Computed values

Compound & Space group & Case & Functional & Remark & Calculated E_gap [eV] & expt. \\
\hline
tetragonal Rb2GaF5 & P4/mmm & - & AK13 & - & 8.23 & - \\
orthorhombic ZnCdAt4 & P2221 & strained +3.6% in shear between [010] and [001] & HSE06 hybrid DFT & - & 2.64 & - \\
Sn2Pb2SSe3 & R3m & - & AM05 & - & 0.26 & - \\
tetragonal SrAg2P2 & I4/mmm & lattice parameters set to SrPd2P2 values & HSE06 hybrid DFT & - & 0.00 & - \\
rhombohedral nitrate of potash (KNO3) & R3m & - & HSE06 hybrid DFT & - & 5.03 & - \\
zincblende indium(III) antimonide & - & external pressure of 3 GPa & DFT-LDA & - & 0.00 & InSb (F-43m) at ambient pressure: band gap = 0.17 eV (298 K) \\
tetragonal YHfIr2Al & I-4m2 & lattice parameters set to YTiIr2Al values & HSEsol & - & 0.00 & - \\
orthorhombic LaIrPt & Imma & - & DFT (PBEsol) & - & 0.00 & - \\
tetragonal ZnHg4Se5 & I-4 & - & HISS+SOC & - & 0.50 & - \\
monoclinic Cd4SSe2Te & Cm & - & GLLB-SC & - & 1.14 & - \\
rhombohedral SrSiF & R-3m & - & r2SCAN meta-GGA & - & 0.52 & - \\
rhombohedral Hg7S2Te5 & R3m & - & HSE06 hybrid DFT & - & 0.00 & - \\
trigonal GaSbNP & P3m1 & lattice parameters set to GaAlNP values & MS2 & - & 0.00 & - \\
orthorhombic IrPt3 & Pmmm & - & HSE06 hybrid DFT & - & 0.00 & - \\
tetragonal SrCr2C2 & I4/mmm & +1% (001) biaxial strain & HSE06 hybrid DFT & - & 0.00 & - \\
trigonal ZnSbAs & P3m1 & - & mBEEF & - & 0.00 & - \\
orthorhombic AlPt2In & Cmcm & lattice parameters set to MgPt2In values & r²SCAN+D3(BJ)+SOC & - & 0.00 & - \\
Rb2NaLiSe2 & P-4m2 & - & evGW@r²SCAN & - & 4.57 & - \\
Ba2Ag2Se3 & C2/m & - & HISS+SOC & - & 2.34 & - \\
orthorhombic Sr2Y3ScO8 & Pmn21 & - & r2SCAN meta-GGA & - & 4.18 & - \\
orthorhombic ZrHf2C2 & Immm & - & r2SCAN meta-GGA & - & 0.00 & - \\
tetragonal LaNi2Si2 & I4/mmm & - & HSE06 hybrid DFT & - & 0.00 & - \\
trigonal Mg2ZnSSe2 & P3m1 & lattice parameters set to Cd2ZnSSe2 values & HSE06 hybrid DFT & - & 2.73 & - \\
rhombohedral Be2CdZn2Te5 & R3m & - & DD-r²SCANH & - & 2.68 & - \\
CuBC4N4 & P-43m & -0.8% biaxial strain in the (001) plane & PBEsol+DMFT & - & 5.53 & - \\
tetragonal Ga3P2Sb & I-4m2 & - & HSE03 & - & 1.05 & Ga3P2Sb (alloy, F-43m): band gap = 1.65 eV (film) \\
Sc2Se3 & Immm & -0.5% uniaxial strain along [010] & SCAN+rVV10 & - & 0.93 & unstrained Sc2Se3 (Fddd): band gap = 2.13 eV \\
orthorhombic In4SiGeS2Te4 & Amm2 & - & OFR2 & - & 0.00 & - \\
tetragonal Fr3LaF6 & I4/m & - & HSE12s & - & 7.37 & - \\
orthorhombic Mg3Rh2Cu & Cmmm & - & HSE06 hybrid DFT & - & 0.00 & - \\
orthorhombic RbLi5H4At2 & C222 & - & DSH & - & 4.88 & - \\
rhombohedral GeSc2Se4 & R3m & - & vdW-DF3-opt1 & doubtful: the gap is so narrow that the bands may be crossed or inverted & 0.07 & - \\